fcc Fe [Fm-3m] | r2SCAN (remark: not the ground state) | total magnetic moment per atom: 2.80 μB per atom; vs measured: Fe (fcc, Fm-3m): saturation moment per atom 2.5 μB (film, metastable fcc, epitaxial, high-spin, lattice constant 3.65 A)
Li2ZrMoO4 [P-6m2], under biaxial strain of +3% in the (0001) plane, other dimensions fixed | rVV10 | near-Fermi-level density of states (DOS, window half-width ≈ 0.2 eV): 0.598 states/eV per atom
VOCl, atomically thin sheet, biaxial strain ε_∥ = +1% | r2SCAN | IP: 5.83 eV
ordered Cd0.5Hg0.5S [P4/mmm], lattice fixed to that of MgHgS2 | PET-MAD-S 1.6 (machine-learned potential) (remark: without LO-TO splitting) | highest-frequency Γ mode without LO–TO splitting: 284 1/cm
galena (PbS) [Fm-3m] | r2SCAN (remark: without LO-TO splitting) | highest-frequency Γ mode without LO–TO splitting: 47 1/cm; vs measured: highest zone-centre phonon 65 cm⁻¹ (at 300 K)
AlB3N4 [P-6m2] | rev-vdW-DF2 | electron effective mass: 0.69 m₀
Mn2Cd2N [Cmmm] | PBE | near-Fermi-level density of states (DOS, window half-width ≈ 0.4 eV): 0.602 states/eV per atom | maximum site-projected spin moment: 3.029 μB
ZnSiN2 [P3m1] | LDA | V/N: 10.2 Å3/atom